TiSrO₃ [R3̄c] (gap: G0W0, wavelength: 193, thickness: 500) was studied in r2SCAN with independent particles and G0W0's gap, where its spread in the absorption edge across light polarizations equals 0.00 eV, its optical absorption coefficient α at 193 nm equals 108.49 per μm, its maximum theoretical power conversion efficiency (PCE) of a solar absorber layer 500 nm thick equals 0.0 %, its electronic contribution to the relative permittivity at the independent-particle level equals 4.83 and its Abbe number (ν_d) equals 21.4. As measured, TiSrO3 (perovskite, Pm-3m) has an electronic permittivity of 5.2.

Within anisotropic Eliashberg theory in r2SCAN, Ru5Si3 [Pbam] (spin-orbit: if heavy) is found to have a T_c (anisotropic Eliashberg, r2SCAN, any SOC correction included) of 5.1 K.

InCsO₂ [P4₁2₁2] was studied in r2SCAN+rVV10, where its volume per atom equals 21.0 Å³ per atom.

ordered Sr₀.₅Ca₀.₅N₂ [P4/mmm] was studied in r2SCAN meta-GGA, where its current spin polarization P (majority minus minority) equals 67 %, its smallest unscreened plasma frequency for any polarisation direction equals 0.52 eV, its maximum directional plasma frequency ω_p,max equals 1.03 eV, its ρλ figure of merit equals 239.1 10⁻¹⁶ Ω m², its best-axis resistivity scaling figure of merit ρ_0 × λ equals 144.9 10⁻¹⁶ Ω m² and its (ρλ)_max (worst axis) equals 354.2 10⁻¹⁶ Ω m².

OsLa₃ [Pnma] was studied in r2SCAN meta-GGA, where its net magnetization equals 0.00 μ_B/atom.

Th2SBr2 [R-3m] was studied in r2SCAN+rVV10, for the best-conducting or the mean polarisation (remark: above a zero of ε1 at 2.33 eV that is too damped to count), where its lowest plasmon energy ħω_p (highest-conductivity or averaged polarization) equals 13.77 eV.

Within r2SCAN meta-GGA, CaPb2SnTe4 [R-3m] (temperature: 300) is found to have a highest principal lattice thermal conductivity (LTC) at room temperature from an r2SCAN phonon BTE calculation of 0.73 W/(m·K), a lattice contribution to the thermal conductivity at room temperature (directional average, single isotope per element, r2SCAN + BTE) of 0.69 W/(m·K), a four-phonon contribution to the total scattering rate of heat-carrying phonons at room temperature (BTE, r2SCAN) of 20.1 %, a cutoff MFP giving half of the total lattice thermal conductivity at room temperature by the BTE with the r2SCAN meta-GGA of 4.6 nm, a κ_ph,a (300 K, r2SCAN BTE) of 0.73 W/(m·K) and a lattice thermal cond. κ_latt ∥ b (T = 300 K, r2SCAN, Boltzmann eq.) of 0.73 W/(m·K).

Ag2MgSnTe4 [I-4] was studied in r2SCAN meta-GGA, where its calculated bandgap equals 0.63 eV.

ordered Mg₀.₅Zn₀.₅S [I4̄2d] was studied in r2SCAN meta-GGA, where its high-frequency dielectric constant ε_∞ (r2SCAN) equals 4.50.

V2Si2O7 [P-31m] (temperature: 300) was studied in Boltzmann equation in r2SCAN+U (remark: without scattering by spins), where its Tr(κ_ph)/3 at room temperature from the phonon Boltzmann equation at the r2SCAN+U level equals 30.98 W/(m·K), its lattice thermal conductivity κ_l along the lowest-conductivity direction, calculated with r²SCAN+U at room temperature equals 22.6 W/(m·K) and its r2SCAN+U anisotropy ratio (max/min) of the lattice thermal conductivity at room temperature equals 1.6.

Within HSE06 hybrid DFT, InNa₃Cs₂O₄ [P2₁/c] is found to have a calculated bandgap of 3.67 eV.

Cu₄MnGd [F4̄3m] was studied in r2SCAN meta-GGA (remark: the magnetic order is undecided), where its maximum local magnetic moment equals 7.10 Bohr magnetons, its magnetisation μ_0M equals 0.00 T, its magnitude of the spin polarization at the Fermi level equals 0.00 % and its ferromagnetic stabilization energy relative to the lowest competing magnetic order equals -16 meV per magnetic atom.

Within HSE06 hybrid DFT, WSb₂O₆ [Pc] is found to have a calculated direct band gap of 2.87 eV. In experiments on WSb2O6 (P-1), the band gap is 2.38 eV (nanostructure, UV-vis absorption edge of a suspension).

ordered ZnGa₀.₂₅Al₁.₇₅ [P3m1] was studied in r2SCAN meta-GGA, where its lowest principal value of ρ_e-ph at room temperature from the r2SCAN functional equals 4.79 micro-ohm cm, its maximum-to-minimum directional resistivity ratio from the r²SCAN functional equals 1.12, its phonon-limited resistivity at 77 K from the Ziman formula (r2SCAN) equals 0.77 micro-ohm cm, its temperature coefficient of the phonon-limited resistivity at room temperature in r2SCAN equals 0.371 % per K, its τ_Drude (300 K, r2SCAN) equals 8.9 fs and its ħω_p (r²SCAN) equals 10.33 eV.

Y₅LaCa₂Te₈ [P4/mmm] was studied in r2SCAN+rVV10, where its net magnetization equals 0.00 μ_B/atom.

Within r2SCAN meta-GGA, Ba3CaMg5Bi6 [Cm] is found to have a net magnetization of 0.00 μ_B/atom.

Within r2SCAN meta-GGA, La3Rh2As2O4 [I4/mmm] is found to have a calculated bandgap of 0.00 eV.

CuNb₂C MAX phase was studied in DFT (PBEsol), where its volume per atom equals 13.7 Å³ per atom.

Within HSE06 hybrid DFT, 4H-GaP (temperature: 300) is found to have a κ_L along the highest-κ_L direction (BTE, HSE06, 300 K) of 102.97 W/(m·K), a Tr(κ_L)/3 of the isotope-pure crystal at room temperature from the phonon Boltzmann equation with HSE06 of 106.29 W/(m·K), a relative contribution of four-phonon processes to the scattering of heat-carrying modes at room temperature, from the Boltzmann transport equation with HSE06 of 16.0 %, a mean free path above which phonons carry half of the heat at room temperature (Boltzmann transport, HSE06) of 1002.0 nm, a phonon thermal conductivity along a at room temperature from the BTE with HSE06 force constants of 102.97 W/(m·K) and a lattice thermal conductivity κ_b at room temperature from HSE06 BTE calculations of 102.97 W/(m·K). Measurements on GaP (cubic, F-43m) find a thermal conductivity of 0.77 W/(cm K), or 77 W/(m K) (300 K).

SnNbS2 [P63/mmc] was studied in r2SCAN+rVV10, where its net magnetization equals 0.00 μ_B/atom.

Tl2GeS4 [C2/m] was studied in r2SCAN+rVV10, where its net magnetization equals 0.00 μ_B/atom.

Within HSEsol, NbZrO₃N [Pca2₁] is found to have a net magnetization of 0.00 μ_B/atom.

Al₃B [R3̄m] (spin-orbit: if heavy) was studied in r2SCAN meta-GGA, where its Allen-Dynes logarithmic average frequency ω_ln (r2SCAN, any SOC correction included) equals 28.2 meV, its clean-limit λ_L (r2SCAN, SOC-corrected where applicable) equals 25 nm, its intrinsic coherence length ξ_0 (r²SCAN, SOC-corrected where applicable) equals 2417 nm and its r2SCAN λ⟨ω²⟩ with spin-orbit correction where applied equals 518 meV².

La₂Se₃O₁₀ [C2/c] was studied in r2SCAN meta-GGA, where its net magnetization equals 0.00 μ_B/atom.